Calculated properties

Q: What does HSE06 give for 2H-BaMnO3 (P63/mmc)?
A: The sizes of the largest moments within atomic spheres (Mn) is 2.57 μB.
As measured, it has an ordered moment of 1.31 μB (for Mn, 1.7 K, neutron powder diffraction).

Task: estimate the HSE06 result for Rh2PdHgO6 (Cmmm).
Answer: sizes of the largest moments within atomic spheres (Rh) 0.42 μB, sizes of the largest moments within atomic spheres (O) 0.22 μB and sizes of the largest moments within atomic spheres (Pd) 0.22 μB

Q: What does HSE06 give for VFr2TeSe2 (C2/m)?
A: The sizes of the largest moments within atomic spheres (V) is 0.82 μB.

Task: estimate the HSE06 result for CeAgCs2Cl6 (Fm-3m).
Answer: sizes of the largest moments within atomic spheres (Ce) 0.98 μB

Q: What does HSE06 give for Ag2As2O7 (Fd-3m)?
A: The sizes of the largest moments within atomic spheres (Ag) is 0.49 μB.

Task: estimate the HSE06 result for RbMnNpBr6 (P-31c).
Answer: sizes of the largest moments within atomic spheres (Mn) 4.57 μB and sizes of the largest moments within atomic spheres (Np) 3.77 μB

Q: What does HSE06 give for MnSn2SbO8 (Cmmm)?
A: The sizes of the largest moments within atomic spheres (Mn) is 3.36 μB.

Task: estimate the HSE06 result for MnTlFrCl4 (P21/m).
Answer: sizes of the largest moments within atomic spheres (Mn) 4.29 μB

Q: What does HSE06 give for NiAs2O4 (P42/mbc)?
A: The sizes of the largest moments within atomic spheres (Ni) is 1.71 μB.

Q: What does HSE06 give for K3CrO6H6 (R-3c)?
A: The sizes of the largest moments within atomic spheres (Cr) is 2.51 μB.

Task: estimate the HSE06 result for FeCeI6 (P-31m).
Answer: sizes of the largest moments within atomic spheres (Fe) 3.67 μB

Q: What does HSE06 give for Cu2K3Cl6 (Immm)?
A: The sizes of the largest moments within atomic spheres (Cu) is 0.31 μB.

Task: estimate the HSE06 result for RuCoO4 (Pnc2).
Answer: sizes of the largest moments within atomic spheres (Co) 2.07 μB and sizes of the largest moments within atomic spheres (Ru) 1.36 μB

Q: What does HSE06 give for BaCaVO(PO4)2 (P21/c)?
A: The sizes of the largest moments within atomic spheres (V) is 0.72 μB.

Task: estimate the HSE06 result for NH4VBr3 (P63).
Answer: sizes of the largest moments within atomic spheres (V) 2.54 μB

Task: estimate the HSE06 result for Ni2AgAsO6 (R3).
Answer: sizes of the largest moments within atomic spheres (Ni) 1.71 μB, sizes of the largest moments within atomic spheres (Ag) 0.67 μB and sizes of the largest moments within atomic spheres (O) 0.26 μB

Task: estimate the HSE06 result for TiCu3S4 (P-43m).
Answer: sizes of the largest moments within atomic spheres (Cu) 0.17 μB and sizes of the largest moments within atomic spheres (S) 0.10 μB

Task: estimate the HSE06 result for MoLi2Cl6 (R-3).
Answer: sizes of the largest moments within atomic spheres (Mo) 1.41 μB

Q: What does HSE06 give for CrLiCs2I6 (P-3m1)?
A: The sizes of the largest moments within atomic spheres (Cr) is 3.20 μB.

Q: What does HSE06 give for Y6BiO12 (R-3)?
A: The sizes of the largest moments within atomic spheres (O) is 0.45 μB.

Task: estimate the HSE06 result for AlCuCl5 (C2/c).
Answer: sizes of the largest moments within atomic spheres (Cu) 0.65 μB

Q: What does HSE06 give for Sr2CoOsO6 (P-1)?
A: The sizes of the largest moments within atomic spheres (Co) is 2.64 μB, the sizes of the largest moments within atomic spheres (Os) is 0.89 μB and the sizes of the largest moments within atomic spheres (O) is 0.16 μB.

Task: estimate the HSE06 result for C16H24Cl4CuN2 (C2).
Answer: sizes of the largest moments within atomic spheres (Cu) 0.64 μB

Task: estimate the HSE06 result for Mn2Cl3F (C2/m).
Answer: sizes of the largest moments within atomic spheres (Mn) 4.27 μB